crystal, symmetry, case, method, remark, result, measured
Hg1 Se2 Te1 Zn2, P3m1, -, PBEsol, -, isotropic shear modulus μ (Hill approximation) 20.79 GPa; aggregate Young's modulus Y (VRH) 55.29 GPa; elastic constant C11 84.52 GPa; elastic constant C12 38.92 GPa; elastic constant C13 35.46 GPa; elastic constant C33 98.51 GPa, -
Ag1 Ti1 Zr1 (110) surface, P4/nmm, 9.8 Å slab, r2SCAN, -, specific surface energy 1.77 J m⁻², -
S6 Se4 Sn3 Ti2, C2/m, "two-dimensional crystal, 1-layer-thick film", rVV10, -, formation energy from the elements -0.63 eV atom⁻¹, -
Bi2 Ge3 Te6, Cm, "Sb_Te (site 4 of 6), 1 in every 18 substituted", MACE-MPA-0 (machine-learned potential), doubtful: it includes the strain energy of another functional's geometry, energy of substitution 0.59 eV, -
MnFeSi, P-62m, -, r2SCAN, -, magnetic moment per atom 1.66 Bohr magnetons per atom, -
Mo1 Se1 Te1, P63mc, "V_Mo⁰, pure-element reservoirs, 24-atom supercell", r2SCAN+rVV10, -, defect formation energy 4.02 eV, -
HfPdCuGa, F-43m, "(110) surface, 4.4 Å film", PBEsol, -, workfunction 4.33 eV, -
Co1 Mo1 Ni2, -, "(001)-oriented film, film thickness ca. 8 Å, {0001} surface in the underlying hexagonal setting, Ag substitution at the outermost Co positions", HSE06, -, workfunction 4.77 eV, -
Pd1 Sc1, -, "(110)-oriented film, ca. 9 Å thick", HSE06, -, computed energy band gap 0.00 eV, -
Nb3 Ru5 Ta2, P2/m, "Ti_Ta, 1 in every 6 substituted", r2SCAN, -, cell parameter a 6.910 Å; b lattice parameter 3.075 Å; cell length c 7.418 Å; mean dopant–neighbour distance over the 8 closest atoms 2.638 Å; relative variation of the volume per atom -0.644 %, -
Al1 Co3, Fm-3m, -, HSE06, "doubtful: the cells may be in different spin or electronic states, so their differences needn't come from the stated change", mean density of states in a window of roughly ±0.2 eV centred on EF 0.472 states/eV per atom; spin polarization near the Fermi level -51.65 %; maximum spin magnetic moment on a single atom 2.259 μ_B, -
Pt4 Sn1 (101) surface, I4/m, 10.2 Å slab, MS0, -, workfunction 4.98 eV, -
C3 Si5, I-42m, "V_C⁰ (site 1 of 2), supercell size: 40 atoms", PBEsol, "doubtful: the moment doesn't fit the electron count, so bands are partly filled on this k-mesh", total spin moment ms of the cell 0.795 μ_B; maximum spin magnetic moment on a single atom 0.034 μ_B, -
Ge3 Ni1 Pt2 Ti3, Imm2, "In_Ge (next to 2 Ni, 2 Pt and 6 Ti), 1 in every 12 substituted", r2SCAN+rVV10+SOC, doubtful: it includes the strain energy of another functional's geometry, energy of substitution 1.42 eV, -
Si2 Ti1 W1 (100) surface, Pmn21, 7.9 Å slab, LDA, -, mean density of states in a window of roughly ±0.2 eV centred on EF 0.760 states/eV per atom, -
Fe1 Ni2, P-3m1, -, r2SCAN, -, mean density of states in a window of roughly ±0.4 eV centred on EF 0.842 states/eV per atom; spin polarization near the Fermi level -67.12 %; maximum spin magnetic moment on a single atom 2.914 μ_B, -
C1 Hf2 N4 Ti3, I4mm, -, HSE06, -, mean density of states in a window of roughly ±0.2 eV centred on EF 0.311 states/eV per atom, -
Al1 Ba1 Mg1 Pd1 (11-20) surface, R3m, 11.2 Å slab, PBEsol, -, workfunction 3.10 eV, -
Ag1 Al4, C2/m, -, PBEsol, -, mean density of states in a window of roughly ±0.4 eV centred on EF 0.364 states/eV per atom, -
Mg2 Pb1 Se4 Sn1, Pmm2, -, HSE06, -, cell parameter a 4.035 Å; b lattice parameter 5.901 Å; cell length c 8.299 Å, -
Ba2Au3Zn4Al, P-4m2, "neutral Zn vacancy (site 2 of 3), 40-atom cell", r2SCAN, -, mean density of states in a window of roughly ±0.4 eV centred on EF 0.468 states/eV per atom, -
Pb3 Sn1 Te4, Cmmm, "V_Te⁰ (next to 5 Pb and 1 Sn), supercell size: 32 atoms", HSE06, -, computed largest Eg near the Fermi energy 0.459 eV; computed energy gap between occupied and unoccupied states 0.459 eV, -
Cu2ZnSnSe4, I-42m, "Co substituting for Cu, 1 in 8", HSE06, "doubtful: the moment doesn't fit the electron count, so bands are partly filled on this k-mesh", computed largest Eg near the Fermi energy 0.508 eV; computed energy gap between occupied and unoccupied states 0.000 eV; total spin moment ms of the cell 2.75 μ_B; maximum spin magnetic moment on a single atom 2.521 μ_B, undoped Cu2ZnSnSe4 (I-4): band gap = 1.0 eV
Ag1 In5 La1, P4/mmm, "In_i⁰, supercell size: 28 atoms", HSE06, -, mean density of states in a window of roughly ±0.4 eV centred on EF 0.377 states/eV per atom, -